{"formula": "high-temperature tetragonal niobium oxyphosphate", "case": "-0.8% biaxial strain in the (100) plane", "xc": "MS1", "theoretical min. direct gap [eV]": 4.037}
{"formula": "RbBa2TaO5", "sg": "Immm", "xc": "LDA", "theoretical min. direct gap [eV]": 3.205}
{"formula": "ordered Mg₀.₅Hg₀.₂₅Zn₀.₂₅Te", "sg": "No. 25", "case": "-0.8% biaxial strain in the (100) plane", "xc": "HSE06", "theoretical min. direct gap [eV]": 1.864}
{"formula": "LiTaRuGe", "sg": "No. 216", "xc": "SCAN", "theoretical min. direct gap [eV]": 1.867}
{"formula": "Sr₃VBiO₈", "sg": "No. 160", "xc": "AM05", "theoretical min. direct gap [eV]": 1.232}
{"formula": "BaMg₂PAs", "sg": "No. 156", "xc": "DD-r²SCANH", "theoretical min. direct gap [eV]": 2.637}
{"formula": "PtSSe", "sg": "No. 166", "xc": "HSE06+D3(BJ)", "theoretical min. direct gap [eV]": 1.297}
{"formula": "ordered Ga₀.₅Al₀.₅N", "sg": "No. 115", "case": "at 5 GPa", "xc": "HSE06", "theoretical min. direct gap [eV]": 4.266}
{"formula": "Rb₂CaCl₂I₂", "sg": "No. 139", "case": "+1% biaxial strain in the (001) plane", "xc": "GLLB-SC", "theoretical min. direct gap [eV]": 7.669}
{"formula": "GaAl₂N₃", "sg": "No. 44", "case": "+1% biaxial strain in the (001) plane", "xc": "PBEsol", "theoretical min. direct gap [eV]": 3.151, "experimental value": "GaAl2N3 (alloy, P63mc): band gap 4.87 eV (film, optical transmittance and reflectance)"}
{"formula": "ordered In₀.₅Ga₀.₅P₀.₇₅As₀.₂₅", "sg": "No. 160", "case": "on the lattice of In2Ga2P3Sb", "xc": "r2SCAN", "theoretical min. direct gap [eV]": 0.598}
{"formula": "YScInN₃", "sg": "No. 107", "case": "+1.6% biaxial strain in the (001) plane, other dimensions held", "xc": "WC", "theoretical min. direct gap [eV]": 0.678}
{"formula": "InSbS₃", "sg": "No. 36", "xc": "TASK", "theoretical min. direct gap [eV]": 1.784}
{"formula": "B₅N₂P₂As", "sg": "No. 119", "case": "-1% uniaxial strain along [001]", "xc": "HSE06", "theoretical min. direct gap [eV]": 1.006, "elastic strain energy [meV atom⁻¹]": 1.206, "applied uniaxial stress (σ > 0 for tension) [GPa]": -4.195}
{"formula": "ordered Mg₀.₂₅Zn₀.₇₅O", "sg": "No. 215", "case": "at 6 GPa", "xc": "GLLB-SC", "theoretical min. direct gap [eV]": 3.355, "experimental value": "Mg0.25Zn0.75O (alloy, P63mc): band gap 3.83 eV (film, optical absorption)"}
{"formula": "Ba₂SrAl₂As₄", "sg": "No. 12", "case": "on the lattice of Ba2CaAl2As4", "xc": "AM05", "remark": "doubtful: the gap is so narrow that the bands may be crossed or inverted", "theoretical min. direct gap [eV]": 0.226}